Computed values

Within HSE06@PBE, Zn₂SSe [P3m1] ((0001)-plane biaxial strain: -3.6%, cell clamped out of plane) is found to have a theoretical bandgap energy of 2.8 eV. Within WC, FeNi₃ [P6̄m2] is found to have a theoretical bandgap energy of 0.0 eV. ZrVCN [R3m] was studied in DFT (PBEsol), where its V/N equals 10 Å³/atom. A 2D form of Sn₂ZrSe₆ was studied in DFT (PBE), where its ΔHf equals -0.6 eV/atom. Hf₃Ge₂ [P4/mbm] ([110] axis strained uniaxially by +1.2%) was studied in DFT (r2SCAN), where its V/N equals 19 Å³/atom. PtRh [R3̄m] was studied in DFT (PBEsol), where its wavenumber of the lowest-lying optical phonon at the Brillouin zone centre (negative if imaginary) equals 125.6 cm⁻¹. Within DFT (PBEsol), vacancy-ordered double perovskite SnRb₂Cl₆ is found to have an electron band mass of 0.48 m₀. NiPdGe₄ [R3̄m] was studied in PET-OMat-S (machine-learned potential), where its K0 equals 94 GPa. InGa2PBi2 [I-4m2] (+1.5% biaxial strain in the (001) plane) was studied in DFT (PBEsol), where its lattice parameter a equals 4.385 Å, its c-axis length equals 18.48 Å, its density equals 6.570 g/cm^3, its mean distance to the closest neighbouring atom equals 2.630 Å, its shortest P–neighbor distance in the first coordination shell equals 2.500 Å and its distance from P to its farthest first-shell neighbor equals 2.500 Å. Within MACE-MPA-0 (machine-learned potential), TiGeO₄ [P2₁/c] is found to have a ΔHf of -2.5 eV/atom. Within vdW-DF-cx, Co₉WTa₂ [R3m] ([0001] axis strained uniaxially by +0.75%) is found to have an electronic density of states near the Fermi level (within about 0.4 eV) of 0.999 states/eV per atom, a total energy per atom referenced to zero strain of 0.955 meV atom⁻¹ and a uniaxial stress (tension positive) of 3.475 GPa. Within PET-MAD-S 1.6 (machine-learned potential), Sn₂CuSb₂ [P3̄m1] (P = 2 GPa) is found to have a V/N of 23 Å³/atom. Within DFT (PBE), Cr₂CuAgSe₄ [Cm] ((001)-plane biaxial strain: +3%, cell clamped out of plane) is found to have a largest local spin magnetic moment μ_spin of 2.785 Bohr magnetons. pyrochlore Ti₂Lu₂O₇ [Fd3̄m] (P = 2 GPa) was studied in DFT (PBEsol), where its lattice parameter a equals 9.946 Å, its density equals 7.529 g/cm^3, its mean distance to the closest neighbouring atom equals 1.999 Å, its shortest Ti–neighbor distance in the first coordination shell equals 1.941 Å, its distance from Ti to its farthest first-shell neighbor equals 1.941 Å and its volumetric strain equals -0.924 %. As measured, Ti2Lu2O7 (Fd-3m) at ambient pressure has a density of 7290 kg/m³. As measured, Ti2Lu2O7 (cubic pyrochlore, Fd-3m) at ambient pressure has a = 10.019 Å. Within WC, YInAl2N4 [Cm] is found to have an electron band mass of 0.20 m₀. Within DFT (PBE), Ge₃Sn [P3̄m1] (+1.6% biaxial strain parallel to (0001)) is found to have a total energy per atom referenced to zero strain of 4.688 meV atom⁻¹ and a mean in-plane stress (negative in compression) of 1.816 GPa. TaMo3SeTe7 [P3m1] was studied in DFT-LDA (remark: doubtful: it includes the strain energy of another functional's geometry), where its ΔHf equals -0.3 eV/atom. Li₄ClI₃ [Cm] (P = 0.5 GPa) was studied in HSE06+D3(BJ), where its theoretical Eg (direct) equals 5.287 eV. Cd₄IrSr [Pmma] was studied in DFT (PBEsol), where its electronic density of states near the Fermi level (within about 0.4 eV) equals 0.442 states/eV per atom. orthorhombic RuB₂ was studied in MS2, where its theoretical bandgap energy equals 0.0 eV. When it is measured, the band gap is 0 eV (orthorhombic layered, puckered boron honeycomb, metallic, no gap). Within DFT-LDA, MoW₂ [Cmme] ((001)-plane biaxial strain: +3.6%, cell clamped out of plane) is found to have an electronic density of states near the Fermi level (within about 0.2 eV) of 0.530 states/eV per atom, a total energy per atom referenced to zero strain of 81.49 meV atom⁻¹ and a mean in-plane stress (negative in compression) of 22.00 GPa. Within DFT (PBEsol), AlGa₄In₂As₇ [Imm2] (in the In₂Ga₄AlP₇ lattice) is found to have a mean distance to the closest neighbouring atom of 2.400 Å and an average As-site bond length (4 nearest neighbors) of 2.412 Å. BiLiO₃ [R3̄c] was studied in DFT (r2SCAN) (remark: doubtful: two programs disagree under PBEsol), where its reciprocal of the direction-averaged inverse hole effective mass equals 2.540 m₀. Within rigid-ion Morse (force field), Ti₂SrBaO₆ [Fm3̄m] ((001)-plane biaxial strain: +4.5%, cell clamped out of plane) is found to have a total energy per atom referenced to zero strain of 49.56 meV atom⁻¹ and a mean in-plane stress (negative in compression) of 12.53 GPa.